## La2PI2 (P-3m1, trigonal)
PBE+D3 results
mean density of states in a window of roughly ±0.2 eV centred on E_F: 0.357 states/eV per atom

## SnSSe (C2/m, monoclinic), freestanding sheet, 1L
hybrid DFT (HSE06) results
calculated bandgap: 1.53 eV
measured: SnSSe (alloy, P-3m1): band gap = 1.59 eV (nanostructure, diffuse reflectance)

## Cd2Zn2S3Se (Pmm2), neutral Cd vacancy (next to 2 S and 2 Se), 32-atom cell
DFT-LDA results
mean outward displacement of first-shell atoms from the defect site: -0.260 Å
maximum change in position of a host atom: 0.376 Å

## aluminum nitride (AlN), thin film exposing the (0001) face, ≈15 Å thick, Al → In substitution at the outermost Al sites
DFT (PBE) results
nearest-neighbor distance averaged over all atoms: 1.934 Å
thickness excluding van der Waals radii: 13.93 Å
shortest interatomic distance between a substituted site and the remainder of the film: 1.982 Å

## diamond (carbon)
DFT (PBE) results
unit cell dimension a: 3.568 Å
volumetric mass density: 3.513 g/cm^3
nearest-neighbor distance averaged over all atoms: 1.545 Å
mean interatomic distance between carbon and its 4 nearest neighbouring atoms: 1.545 Å
measured: a = 3.567 Å (diamond, natural diamond), density = 3.52 g/cm³ (diamond, CVD)

## W3MoS6Se2 (Cm, monoclinic), freestanding sheet, 2 layers thick
DFT-LDA results
remark: doubtful
IP: 5.79 eV

## AuAgAl (R3m), (11-20) surface, 7.4 Å film
DFT-LDA results
mean density of states in a window of roughly ±0.2 eV centred on E_F: 0.314 states/eV per atom

## AlGaAs2 (P3m1), (11-20) surface, 8.0 Å film
DFT (PBEsol) results
IP: 5.38 eV